Calculated properties

r²SCAN+rVV10 predicts that the (10-2) surface of Pt5S4 in P21/c has a surface energy γ of 1.01 J m-2.
Measurements on Ca2SnO4 (Pbam) find a volume of 13.02 Å³/atom (diffraction). r²SCANh gives Ca2SnO4 (dicalcium stannate) in Pbam a V/N of 12.9 Å3/atom.
Experimentally, In4Te3 (Pnnm) has a volume of 31.62 Å³/atom (diffraction). r²SCAN+rVV10 gives In4Te3 (tetraindium tritelluride) in Pnnm a V/N of 32.1 Å3/atom.
DFT-HSE06 predicts that ClMoO4Sm in C2/m has a V/N of 18.2 Å3/atom.
DFT-HSE06 predicts that BGe2P in I-42d has a calculated band-gap energy of 1.01 eV.
r²SCANh gives MgN2Zr in I41/amd a calculated band-gap energy of 1.62 eV.
r²SCAN+rVV10 gives OSc3Zr in P4/mmm an E_form of -1.21 eV/atom.
DFT-r2SCAN predicts that a neutral vacant Ti site in GeRuTi in Ima2 (Ti-rich conditions) has an energy of formation of 2.70 eV.
DFT-r2SCAN gives Mg2Zr2Ag in I4/mmm a net spin moment of 0.00 μB per atom.
DFT-r2SCAN predicts that Bi2CaCd in I4/mmm has a net spin moment of 0.00 μB per atom.
the study of adsorption in BEEF-vdW (on RPBE's structures) predicts that the (100) surface of CTaV3 in Pnma has a BEEF-vdW error estimate for E_ads(H) of 0.06 eV.
r²SCAN+rVV10 predicts that Sr2YCu3O7 in Pmmm has a density ρ of 5.89 g/cc, a decomposition energy (negative if stable) of 18 meV atom⁻¹, an E_coh per atom of 5.26 eV/atom and a DOS at the Fermi level of 0.18 per eV per atom.
DFT-r2SCAN gives F6GaLiRb2 in Fm-3m a calculated band-gap energy of 7.42 eV.
DFT-HSE06 gives monoclinic distrontium silicate a calculated direct gap E_g^dir of 6.37 eV.
DFT-r2SCAN predicts that C5Hf5Ti in C2/m has a density ρ of 11.46 g/cc, a decomposition energy (negative if stable) of 94 meV atom⁻¹, an E_coh per atom of 7.72 eV/atom and a DOS at the Fermi level of 0.29 per eV per atom.
DFT-HSE06 gives ZnIn2GeN4 in Pmn21 a calculated direct gap E_g^dir of 1.74 eV and a calculated energy gap including spin-orbit interaction of 1.74 eV.
DFT-r2SCAN gives ReSi (rhenium monosilicide) in P4/nmm a K_0 of 281 GPa.
DFT-r2SCAN gives the (100) surface of C4Nb5Zr in C2/m a surface energy γ of 2.11 J m-2.
r²SCAN+rVV10 predicts that the (-111) surface of InLa9Te14 in P1 (remark: perhaps lowered by a distortion) has a surface energy γ of 0.57 J m-2.
DFT-r2SCAN gives BaO3Sr2 in P-3m1 a V/N of 18.5 Å3/atom.
DFT-r2SCAN predicts that a neutral vacant Ag site in Ag2HgS2Se2Si in C2 (Ag-rich conditions) has an energy of formation of 0.52 eV.
DFT-r2SCAN predicts that GeInO2 in R-3m has an E_form of -1.22 eV/atom.
r²SCAN+rVV10 predicts that Cu2HgSnSe4 in I-4 (face: (0 0 1)) has a relative area of the {001} form in the equilibrium morphology of 7 %.
DFT-r2SCAN gives Fe3Ga2Ge4 in Cmcm (nonmagnetic calculation) a density ρ of 8.15 g/cc, an E_coh per atom of 3.76 eV/atom and a DOS at the Fermi level of 0.496 per eV per atom.